First-principles data

r²SCAN+rVV10 gives the 180-degree domain wall lying in (010) in ferroelectric Pca21 HfO₂ (with the tetragonal pattern kept and the polar layers in register, at +1% biaxial strain across the polar axis) a mean bond distance around Hf atoms in the domain interior of 2.153 Å, a d_mean(Hf) at the domain wall of 2.171 Å and an average bond distance around Hf in the transition state of domain-wall migration of 2.236 Å.

RPBE-D3//r²SCAN+rVV10 predicts that AlCl3 adsorbed on Ge(100)-(2×1), with one SH and one H on each dimer, and every SH on the same side of the row (coverage 0.78 per nm², intact) (remark: not checked against measurements; counts from the monomer, though the vapour can be largely dimers) has an adsorption energy, defined as E(adsorbate/surface) − E(surface) − E(free adsorbate) of -1.26 eV.

When Cu2TiAl (Fm-3m) is measured, a = 6.024 Å (diffraction). DFT (PBEsol) predicts that Cu2TiAl (space group Fm-3m) has a lattice parameter a of 5.957 Å.

rev-vdW-DF2 predicts that the reaction Al(CH3CH(CH2)CH3)3* → Al(CH3CH(CH2)CH3)2* + CH3CH(CH2)CH3* on Al/Ni-terminated NiAl(110) precovered with 12.2 Al per nm² (1.64 nm² cell) has a d_TS(Al-C), breaking bond of 2.70 Å, an abs(ν_imag) at the TS, rigid slab of 60 cm-1, a net Bader charge of the adsorbate at the transition state of -0.54 e and a ZPE difference between transition state and initial state of -0.02 eV.

ωB97M-V/SMD//B3LYP-D4 predicts that the aqueous oxidation of the Ge-Ge bond of Ge(OH)3-GeH3 (a cluster model of germanium) by HO2⁻ (3 further explicit waters, etchant at 1 mol/L, multistep oxidation) (remark: this method missed its lab check; probably too high, as this functional overestimates saddles with a long O-O bond; ωB97M-V's barriers for Ge and SiGe are far above those from measured etch rates) has a gas-phase electronic term ΔE‡_gas of the Gibbs energy of activation at 25 °C of -101.5 kJ/mol, a continuum solvation contribution to the Gibbs energy of activation at 25 °C of 111.3 kJ/mol, a ΔZPVE term in ΔG‡ (25 °C) of 8.4 kJ/mol, a thermal enthalpy part of the Gibbs energy barrier at 25 °C of -1.8 kJ/mol and an entropic contribution (−TΔS‡) to the Gibbs free energy of activation at 25 °C of 58.1 kJ/mol.

DFT (r2SCAN) gives cubic Si (space group Fd3̄m, cubic) (under a constant hydrostatic pressure of 4 GPa, in tension along [100], other stresses relaxed, stress and strain counted from the hydrostatic state) a ρv² of the slowest elastic wave at 22.5% elongation of 2.6 GPa.

harmonic transition-state theory on r²SCAN+rVV10//rev-vdW-DF2 predicts that the reaction of adsorbed ZnF with adsorbed H to form adsorbed Zn and adsorbed HF on Rh(111) (remark: the same calculation in rev-vdW-DF2 missed its lab check on barriers; the saddle is only one stage's, and another may be higher; DFT didn't follow the whole path; the slab's lower magnetic state isn't used) has a log₁₀(k_1/s⁻¹), forward step, per site with θ = 1 for each adsorbed reactant, T = 200 °C of 2.4, a log₁₀(k_1/s⁻¹), forward step, per site with θ = 1 for each adsorbed reactant, T = 300 °C of 4.2, a log₁₀(k_1/s⁻¹), forward step, per site with θ = 1 for each adsorbed reactant, T = 400 °C of 5.5 and a log₁₀(k_−1/s⁻¹), reverse step, per site with θ = 1 for each reacting adsorbate, T = 300 °C of 12.6.

r²SCAN+rVV10 gives the reaction O-Si(SiCl3)Cl2* + H2O → O-Si(SiCl3)Cl(OH)* + HCl (co-reactant's ligand exchange; following O-H* + Si2Cl6 → O-Si(SiCl3)Cl2* + HCl; the grafted Si is bonded to one O of the surface; SiCl3 = trichlorosilyl) on α-cristobalite SiO2(101) with 4.9 single silanols per nm² (1.63 nm² cell) an interatomic distance of the newly created Si-O bond in the reaction product of 1.62 Å and an interatomic distance of the newly created H-O bond in the reaction product of 0.97 Å.